Computed values

eta-carbide W3Fe3C / r2SCAN meta-GGA / log moment slope with log volume: 1.32 / hydrostatic bulk modulus: 254 GPa
CrRh6Ga (space group P4/mmm, #123) / r2SCAN meta-GGA / states at the Fermi level: 0.83 per eV per atom
FrAgNpSe3 (space group Cmcm, #63) / r2SCAN+rVV10 / mean Bader charge (Fr): 0.81 e / mean Bader charge (Ag): 0.18 e / mean Bader charge (Np): 1.89 e / mean Bader charge (Se): -0.96 e
KPtGe2 (space group Cmcm) / r2SCAN meta-GGA / plasma frequency: 4.10 eV / rms Fermi velocity: 6.74 ×10⁵ m/s / resistivity times mean free path: 20.8 ×10⁻¹⁶ Ω m² / lowest plasma frequency: 2.60 eV / highest plasma frequency: 5.02 eV / resistivity times mean free path along best axis: 14.2 ×10⁻¹⁶ Ω m²
Hg2MoF5 (space group C2/m, #12) / r2SCAN+U / electrons per atom (filled shells, Hg 5d): 10 / band centre from the Fermi level (filled shells, Hg 5d): -6.72 eV / electrons per atom (filled shells, Mo 4d): 3.5 / band centre from the Fermi level (filled shells, Mo 4d): -5.30 eV / electrons per atom (filled shells, F 2p): 5.6 / band centre from the Fermi level (filled shells, F 2p): -5.82 eV
BaCuGa3 (space group I4mm, #107) / r2SCAN meta-GGA (remark: metallic, and in good metals electrons carry most of the heat) / electronic thermal conductivity by Wiedemann Franz at 300 K: 31 W/(m K) / bulk over shear modulus: 1.64 / longitudinal sound speed: 4.06 km/s / transverse sound speed: 2.35 km/s / mean sound speed: 2.61 km/s / Debye temperature: 280 K / minimum lattice thermal conductivity: 0.63 W/(m K)
SrCa2MgRh (space group P4/mmm, #123) / r2SCAN meta-GGA / absorption of a small sphere in water (400 to 700 nm): 35 μm²/μm³ / absorption of a small sphere in water (700 to 1350 nm): 8.8 μm²/μm³
Ba2GeSe5 (space group P21/c) / r2SCAN+rVV10 / energy of formation: -1.41 eV/atom
Sc5HfN5 (space group C2/m) / r2SCAN meta-GGA / states at the Fermi level: 0.28 per eV per atom
AcNbVO6 (space group C2, #5) / r2SCAN+U / other spins edge below the valence band top: 1.43 eV / other spins edge above the conduction band bottom: 0.68 eV
Tl2CeF6 (space group Immm, #71) / r2SCAN meta-GGA / shear modulus: 8.6 GPa / Young's modulus: 24.1 GPa / Poisson ratio: 0.41 / density: 6.59 g/cm³ / hydrostatic bulk modulus: 42.8 GPa / universal anisotropy index: 4.2
Sr2PtGe2 (space group C2/m, #12) / r2SCAN meta-GGA / interband ε2 (0.5 eV): 44 / interband ε2 (0.75 eV): 30 / interband ε2 (1 eV): 17 / interband ε2 (1.25 eV): 16 / interband ε2 (1.5 eV): 11 / interband ε2 (2 eV): 13
MgMnAu2O6 (space group C2/c, #15) / r2SCAN+U / mean Bader charge (Mg): 1.76 e / mean Bader charge (Mn): 1.96 e / mean Bader charge (Au): 1.22 e / mean Bader charge (O): -1.03 e
Sr2FeN2 (space group C2/m, #12) / r2SCAN meta-GGA / volume: 18.3 Å³/atom
MgSnO3 (space group I4/mcm) / r2SCAN meta-GGA / mean Bader charge (Mg): 1.78 e / mean Bader charge (Sn): 2.63 e / mean Bader charge (O): -1.47 e
CaYIrAg (space group P4mm, #99) / r2SCAN meta-GGA / magnetisation: 0.022 T / spin polarisation at Fermi level: 1 %
C22H22MnN8O6S2 (space group P-1, #2) / r2SCAN+rVV10 shifted to the HSE06 gap / refractive index at 589 nm (at 47° from b): 1.65 / refractive index at 589 nm (at 37° from a): 1.73 / refractive index at 589 nm (at 14° from c): 1.78
Ni12Pt2Si7 (space group P-6, #174) / r2SCAN meta-GGA / absorption of a small sphere in water (400 to 700 nm): 18 μm²/μm³ / absorption of a small sphere in water (700 to 1350 nm): 6.3 μm²/μm³
Sn3B3O7F (space group Pna2_1, #33) / r2SCAN meta-GGA / distance to the next valence band: 0.00 eV
Au6In5 (space group Cmmm, #65) / r2SCAN meta-GGA / colour CIELAB (L*): 91 / colour CIELAB (a*): 2 / colour CIELAB (b*): 2 / colour CIELAB (C*): 2
Mg3Rh2Zn4 (space group C2/m) / r2SCAN meta-GGA / shear modulus: 38.7 GPa / Young's modulus: 103 GPa / Poisson ratio: 0.33 / density: 6.71 g/cm³ / hydrostatic bulk modulus: 102 GPa / universal anisotropy index: 4.4
BaRhCuZn (space group R3m, #160) / r2SCAN meta-GGA / calculated band gap: 0.00 eV
YCu6Al6 (space group Immm, #71) / r2SCAN meta-GGA / plasma frequency: 5.39 eV / rms Fermi velocity: 8.22 ×10⁵ m/s / resistivity times mean free path: 14.5 ×10⁻¹⁶ Ω m² / lowest plasma frequency: 4.82 eV / highest plasma frequency: 6.29 eV / resistivity times mean free path along best axis: 10.6 ×10⁻¹⁶ Ω m²
Y2RhIr3Ga4 (space group P-4m2, #115) / r2SCAN meta-GGA / reflectance (450 nm): 56 % / reflectance (550 nm): 54 % / reflectance (633 nm): 56 % / reflectance (650 nm): 57 %
V2RhPt5 (space group Amm2) / r2SCAN meta-GGA / elastic constant (C44): 108 GPa / elastic constant (C55): 63.5 GPa / elastic constant (C66): 66.4 GPa
BaMnRuO6 (space group P312, #149) / r2SCAN+U / gap slope with pressure: 1.0 meV/GPa / calculated gap slope with log volume: -0.10 eV / calculated least direct gap slope with log volume: -0.33 eV / log moment slope with log volume: 0.34 / hydrostatic bulk modulus: 92.3 GPa
Tb2ZrS5 (space group Pnma, #62) / r2SCAN meta-GGA / electrons per atom (filled shells, Tb 5d): 1.8 / electrons per atom (filled shells, Zr 4d): 2.6 / electrons per atom (filled shells, S 3p): 4.7 / band centre from the valence band top (filled shells, S 3p): -2.55 eV
Na8CeSi6O18 (space group R-3m, #166) / r2SCAN meta-GGA / volume: 12.8 Å³/atom; vs observed: volume = 12.61 Å³/atom (296 K, diffraction)
MgCdS2 (space group R-3m, #166) / r2SCAN meta-GGA / electrons per atom (filled shells, Cd 4d): 10 / band centre from the valence band top (filled shells, Cd 4d): -7.69 eV / electrons per atom (filled shells, S 3p): 5.4 / band centre from the valence band top (filled shells, S 3p): -2.05 eV
SrAu4 (space group C2/m) / r2SCAN meta-GGA / elastic constant (C11): 97.5 GPa / elastic constant (C12): 55.3 GPa / elastic constant (C13): 61.4 GPa / elastic constant (C22): 128 GPa / elastic constant (C23): 80.9 GPa / elastic constant (C33): 132 GPa
MgAg6Zn (space group P4/mmm, #123) / r2SCAN meta-GGA / reflectance (450 nm): 54 % / reflectance (550 nm): 89 % / reflectance (633 nm): 94 % / reflectance (650 nm): 94 %
YSn5 (space group Pmmn, #59) / r2SCAN meta-GGA / mean Bader basin volume (Y): 17.5 Å³ / mean Bader basin volume (Sn): 28.1 Å³